Computed values

Formula  Symmetry  System  Functional  Remark  Result  measured
theta-Al2Cu  -  Ag-on-Cu substitution, substituted fraction x = 1/8  DFT (PBEsol)  -  energy of substitution 0.7 eV  -
Ge5Si  P-3m1  In substituting for Ge (site 3 of 5), 10% In  DFT-LDA  doubtful  total spin moment ms of the cell 0.118 Bohr magnetons; maximum local spin moment 0.081 Bohr magnetons  -
W2SSe3  Pmn21, orthorhombic  neutral S self-interstitial, 24-atom cell, chemical potentials of the pure elements  DFT-LDA  doubtful: it includes the strain energy of another functional's geometry  E_form 2.0 eV  -
anatase-type ZrO2  -  P-on-O substitution, substituted fraction x = 1/20  DFT (PBEsol)  -  total spin moment ms of the cell 1 Bohr magnetons; maximum local spin moment 0.367 Bohr magnetons  -
Mg2VBr6  P-31m, trigonal  Mn-on-Mg substitution, substituted fraction x = 1/6  BLYP  -  total spin moment ms of the cell 14 Bohr magnetons; maximum local spin moment 4.393 Bohr magnetons  -
LiGaS2  I-42d  -  PBE+D3(BJ)  -  calculated widest gap in the density of states around EF 2.826 eV; calculated gap between the highest occupied and lowest unoccupied levels 2.826 eV  LiGaS2 (Pna21): band gap 4.15 eV
NbWS2Se2  P-6m2, hexagonal  -  r²SCAN+rVV10  doubtful  average DOS within approximately ±0.4 eV of the Fermi level 0.401 states/eV per atom  -
PtPdSi  I-4m2, tetragonal  neutral Si-on-Pd antisite defect, supercell size: 24 atoms  r2SCAN meta-GGA  -  average DOS within approximately ±0.4 eV of the Fermi level 0.411 states/eV per atom  -
(10-10) NiPt surface  R-3m, rhombohedral  3.9 Å slab  DFT (PBE)  -  net magnetic moment μ 0.6 Bohr magnetons per atom  -
wurtzite BN  -  -  PET-OMAD-S (machine-learned potential)  -  volume per atom 6 Å3/atom  BN (F-43m): volume 5.91 Å³/atom (diffraction)
(100) Cd5S4Se surface  Imm2, orthorhombic  8.3 Å slab  PBEsol+D3  -  valence band maximum below the vacuum level 6.0 eV  -
NbMo3N4  P-6m2, hexagonal  W-on-Nb substitution, substituted fraction x = 1/4  PET-OMAD-S (machine-learned potential)  -  energy of substitution 1.4 eV  -
MoSn3S8  R-3m, rhombohedral  -  r2SCAN meta-GGA  -  average DOS within approximately ±0.4 eV of the Fermi level 0.450 states/eV per atom  -
(110) zinc-blende GaBi surface  F-43m, cubic  13.4 Å slab  RPBE  -  calculated bandgap energy 0.0 eV  -
PdTaNbS6  Cm, monoclinic  neutral interstitial H atom, supercell size: 27 atoms  DFT-LDA  -  average DOS within approximately ±0.4 eV of the Fermi level 0.189 states/eV per atom  -
(110) bcc In surface  -  7.9 Å slab  PW91  -  workfunction 4.0 eV  In (I4/mmm): work function 4.2 eV (clean surface in vacuum)
(110) Ge surface  -  H-capped slab of thickness 18.3 Å  DFT (PBE)  -  nucleus-to-nucleus film thickness excluding hydrogen atoms 16.20 Å; d_min (non-H atoms only) 2.470 Å  -
Cd2AsCl  P3m1  (11-20) surface, 9.0 Å film  DFT (PBE)  -  valence band maximum below the vacuum level 5.1 eV  -
WMoTe4  Cm, monoclinic  -  PBE+D3(BJ)  -  directionally averaged hole effective mass (harmonic mean) 1.436 m0  -
Li4Cl3Br  R-3m, rhombohedral  -  DFT (PBE)  -  volume per atom 18 Å3/atom  -
(100) TaWMo surface  Fmm2, orthorhombic  6.4 Å slab  r2SCAN meta-GGA  -  workfunction 4.0 eV  -
Be3ZnSSe3  R3m  -  RPBE  -  effective mass of electrons 0.40 m0  -
(010) TaW6 surface  Fmmm, orthorhombic  4.5 Å slab  EAM (force field)  -  surface energy per unit area 2.5 J/m²  -
Hf2TiCN2  Imm2  (010) surface, 4.5 Å film  PET-OMat-S (machine-learned potential)  -  surface energy per unit area 1.4 J/m²  -
Sn2SSe2Te  Pm, monoclinic  -  r²SCAN+D3(BJ)  -  mean interlayer d-spacing 6.350 Å  -
CsLuS2  R-3m  (11-20) surface, 7.9 Å film  r²SCAN+rVV10  -  valence band maximum below the vacuum level 4.4 eV  -
Sc3InGaN5  Cm, monoclinic  -  PET-OMAD-S (machine-learned potential)  -  G_Hill 116.0 GPa; aggregate Young's modulus Y (VRH) 290.9 GPa; largest normal-mode wavenumber at the simulation cell's Brillouin-zone center 606.2 cm-1; excess enthalpy over a mechanical mixture of C2/m Sc3In2N5 and C2/m Sc3Ga2N5 9.065 meV atom⁻¹  -
SnGe5  P3m1  neutral Sn-on-Ge antisite (site 2 of 5), 24-atom cell  r2SCAN meta-GGA  -  average DOS within approximately ±0.4 eV of the Fermi level 0.051 states/eV per atom  -
Ba2Mg4Pb3Sb  P-4m2, tetragonal  -  DFT (PBEsol)  -  enthalpy of formation -0.5 eV atom⁻¹  -
CsTlSnF6  P3m1, trigonal  -  DFT-LDA  doubtful  directionally averaged hole effective mass (harmonic mean) 2.992 m0  -
Sn4S7Se  P3m1  P substituting for S (site 3 of 7), 1 in 21  HSE06@PBE  -  calculated widest gap in the density of states around EF 0.833 eV; calculated gap between the highest occupied and lowest unoccupied levels 0.833 eV; total spin moment ms of the cell 1 Bohr magnetons; maximum local spin moment 0.215 Bohr magnetons  -
GeSi3H  -  two-dimensional crystal, H → F in the outermost H layer  DFT (PBEsol)  -  average nearest-neighbor distance 2.089 Å; thickness between the outermost atoms 13.78 Å; shortest interatomic distance between a substituted site and the remainder of the film 1.620 Å  -